Simulation summary

| Formula | Symmetry | System | Method | Remark | Result | measured |
|---|---|---|---|---|---|---|
| F3InTl | No. 12 | - | r2SCAN+SOC | doubtful: it includes the strain energy of another functional's geometry | formation energy -2.26 eV/atom | - |
| InScSe2 | No. 160 | Br dopant on a Se site (Br_Se) (site 2 of 2), 1 out of 14 | HSE06 hybrid DFT | doubtful: it includes the strain energy of another functional's geometry | substitution energy 0.24 eV | - |
| Co2Ni6Pd(001) surface | No. 12 | 7.1-Å-thick slab | DFT-LDA | doubtful: it includes the strain energy of another functional's geometry | surface energy 3.57 J/m2 | - |
| MgS3Y2 | No. 164 | neutral S-site vacancy (V_S) (next to 6 Y), 24-atom simulation cell, with respect to the elemental phases | DFT (PBEsol) | - | formation energy 4.64 eV | - |
| In2Sc3Se6(010) surface | No. 12 | 11.5-Å-thick slab | DFT-LDA | doubtful: it includes the strain energy of another functional's geometry | surface energy 0.92 J/m2 | - |
| In4Sc4Y5(101) surface | No. 87 | 8.8-Å-thick slab | HSE06 hybrid DFT | - | density of states within about 0.2 eV of the Fermi level 0.822 states/eV per atom | - |
| MgY2 | Cmcm | (001) surface, 10.8 Å film | SG4 | - | density of states within about 0.2 eV of the Fermi level 1.517 states/eV per atom | - |
| Pt4SSe4Te3 | No. 1 | - | rVV10 | - | lattice constant a 3.913 Å; lattice constant b 6.743 Å; lattice constant c 11.40 Å | - |
| BiCuSr | No. 187 | - | TM | doubtful: it includes the strain energy of another functional's geometry | formation energy -0.46 eV/atom | - |
| C15 Cr2Zr | - | - | LAK | - | density of states within about 0.4 eV of the Fermi level 0.770 states/eV per atom | - |
| CoFeGaHf | No. 216 | Ge dopant on a Ga site (Ge_Ga), 1 out of 8 | r2SCAN+rVV10+SOC | - | density of states within about 0.4 eV of the Fermi level 0.530 states/eV per atom | - |
| CuNiRu(010) surface | No. 44 | 5.4-Å-thick slab | DFT (PBEsol) | - | magnetic moment 0.46 μB/atom | - |
| TaCl4 (tantalum tetrachloride) | No. 12 | neutral Cl-site vacancy (V_Cl) (site 1 of 3), cell size N_atoms = 40 | DFT (PBEsol) | - | net spin moment of the cell 1 μB; largest spin moment on one atom 0.464 μB | - |
| AuCaPSr | No. 8 | - | PBEsol+D3(BJ) | - | energy of mixing from Sr2AuP and Ca2AuP in the R3m structure 8.187 meV/atom | - |
| AlAsIn3Sb3 | No. 156 | - | DFT (PBEsol) | - | density of states within about 0.4 eV of the Fermi level 0.069 states/eV per atom | - |
| CaNb2Ir2 | I4/mmm | neutral Ir vacancy, 25-atom cell | HISS | - | density of states within about 0.4 eV of the Fermi level 0.397 states/eV per atom | - |
| Ga4Rh5Ti | No. 123 | - | HSE06 hybrid DFT | doubtful: it includes the strain energy of another functional's geometry | formation energy -0.95 eV/atom | - |
| GePd9Zr2 | No. 123 | neutral Ge-on-Pd antisite (Ge_Pd) (site 2 of 4), cell size N_atoms = 24 | DFT (PBEsol) | - | density of states within about 0.4 eV of the Fermi level 0.495 states/eV per atom | - |
| Au5In2Pd | No. 55 | Zn dopant on an In site (Zn_In), x_Zn = 25% | SCAN+rVV10 | - | density of states within about 0.4 eV of the Fermi level 0.338 states/eV per atom | - |
| B6NbTa2 | No. 162 | - | BEEF-vdW | - | density of states within about 0.4 eV of the Fermi level 0.332 states/eV per atom | - |
| PtS2 | - | neutral Pt-on-S antisite in a sheet, 36-atom cell | r2SCAN meta-GGA | doubtful | electron affinity 4.50 eV | - |
| MnRu2Sb | No. 225 | - | HSE06 hybrid DFT | - | density of states within about 0.4 eV of the Fermi level 0.374 states/eV per atom; spin polarisation near the Fermi level 63.09 %; largest spin moment on one atom 4.157 μB | ordered moment = 4.4 μB (for Mn, neutron diffraction) |
| AgPd8Zn2(100) surface | No. 12 | 13.1-Å-thick slab | r2SCAN+SOC | - | density of states within about 0.2 eV of the Fermi level 0.749 states/eV per atom | - |
| Li2IrSi3 | P63/mmc | (10-10) surface, 8.6 Å film | r2SCAN+SOC | doubtful: it includes the strain energy of another functional's geometry | surface energy 1.03 J/m2 | - |